Task: estimate the r2SCAN+rVV10 result for ZrMo2O8 (P-3m1).
Answer: V/N 15.3 A^3/atom
In the lab, ZrMo2O8 (C2/c) shows a volume of 13.00 Å³/atom (diffraction).

Q: What does r²SCAN give for Au3InO6 (gold indium oxide) (C2/m, #12)?
A: The V/N is 13.7 A^3/atom.

Q: What does r2SCAN+rVV10 give for ordered Mg0.75Zn0.25GeAs2 (P-4, #81)?
A: The V/N is 23.9 A^3/atom.

Q: What does r²SCAN give for LiLu2AgMg8S12 (C2)?
A: The V/N is 18.4 A^3/atom.

Q: What does r²SCAN give for SrLa4Ti4O15 (strontium lanthanum titanium oxide) (P-3c1, #165)?
A: The V/N is 12.2 A^3/atom.

Q: What does r²SCAN give for Heusler LiNi2Sn?
A: The V/N is 13.1 A^3/atom.
In experiments on it, the volume is 13.25 Å³/atom (diffraction).

Task: estimate the PBEsol result for Mn2WSi (manganese tungsten silicide) (Fm-3m, #225).
Answer: V/N 11.8 A^3/atom

Q: What does r²SCAN give for Mg2HgSe3 (magnesium mercury selenide) (Imm2, #44)?
A: The V/N is 27.3 A^3/atom.